Computed values

Task: estimate the hybrid DFT (HSE06) result for the rubidium europium sulfide RbEuS₂ in #166.
Answer: total magnetic moment per atom 1.5 Bohr magnetons per atom

Q: What does DFT (r2SCAN) give for the (110) face of vanadium gold sulfide V₂AuS₄ in #44 (6.1 Å film)?
A: The mean nearest-neighbour (NN) spacing is 2.253 Å, the vertical distance between the film's topmost and bottommost nuclei is 5.203 Å and the separation of the closest pair of atoms is 2.135 Å.

Task: estimate the DFT-PBEsol result for Pt incorporated on the Sn sublattice in NiAs-type SnCu (1 in 16).
Answer: density of electronic states g(E) within roughly 0.4 eV on either side of the Fermi level 0.352 states/eV per atom

Q: What does PET-OMat-S (machine-learned potential) give for a neutral vacancy on the As sublattice (site 1 of 3) in Y₆PAs₅ in #12 (36-atom cell, from the pure elements)?
A: The defect formation enthalpy ΔH_f is 3.0 eV.

Task: estimate the DFT-PBEsol result for N incorporated on the O sublattice (next to 2 Mn and 1 Pd) in a sheet of manganese palladium oxide MnPdO₄ (1 in 24) (remark: not the ground state).
Answer: computed width of the largest electronic gap close to E_F 0.629 eV and computed energy gap between occupied and unoccupied states 0.629 eV

When undoped MgSe (zinc blende, F-43m) is measured, the band gap is 4.05 eV (300 K).
Task: estimate the DFT (r2SCAN) result for Ge incorporated on the Mg sublattice in zinc-blende MgSe (1 in 27).
Answer: computed width of the largest electronic gap close to E_F 1.858 eV and computed energy gap between occupied and unoccupied states 1.858 eV

Task: estimate the DFT (r2SCAN) result for Cd incorporated on the In sublattice in B1 InAs (1 in 16) (remark: doubtful: this method may have relaxed the cell to another structure than the given one).
Answer: substitution energy 0.4 eV

Task: estimate the hybrid DFT (HSE06) result for Zr incorporated on the Sr sublattice in Sr-Zn compound SrZn₅ in #191 (1 in 6).
Answer: density of electronic states g(E) within roughly 0.4 eV on either side of the Fermi level 0.333 states/eV per atom

Task: estimate the PET-OMAD-S (machine-learned potential) result for the cesium calcium cadmium sulfide Cs₂CaCd₂S₄ in #12.
Answer: volume 28 Å3/atom

Measurements on AgGaTe2 (I-42d) find a volume of 29.51 Å³/atom (diffraction).
Q: What does MACE-MPA-0 (machine-learned potential) give for the silver gallium telluride AgGaTe₂ in #122?
A: The volume is 32 Å3/atom.

Task: estimate the DFT (LDA) result for Nb incorporated on the Ti sublattice in Ti-Co-Al compound TiCoAl in #107 (1 in 9) (remark: doubtful: it includes the strain energy of another functional's geometry).
Answer: substitution energy 0.4 eV

Q: What does PET-MAD-S 1.6 (machine-learned potential) give for neutral Cl on the At site in La₂Cl₅At in #6 (32-atom cell, from the pure elements)?
A: The defect formation enthalpy ΔH_f is -1.7 eV.

Q: What does DFT (r2SCAN) give for O incorporated on the P sublattice in calcium copper phosphide CaCu₄P₂ in #166 (1 in 8)?
A: The substitution energy is -1.1 eV.

Q: What does hybrid DFT (HSE06) give for the tantalum niobium molybdenum arsenide TaNbMo₂As₈ in #6?
A: The density of electronic states g(E) within roughly 0.4 eV on either side of the Fermi level is 0.230 states/eV per atom and the NbMoAs₄–TaMoAs₄ mixing energy (P2/m endmembers as reference) is 0.089 meV/atom.

Q: What does DFT-PBEsol give for a thin (100)-oriented layer of La-Ir-Zn compound La₅Ir₂Zn₅ (about 12 Å thick (on the ordered crystal's own axes), with Nd for the outermost La) (remark: doubtful: the cells may differ in a second way, such as a distortion that only some of them made, so their differences needn't come from the stated change)?
A: The electron work function is 2.8 eV.

Task: estimate the DFT-PBEsol result for the (112̄0) face of Ru-Ir compound RuIr₃ in #166 (5.4 Å film).
Answer: γ_surf 3.4 J m-2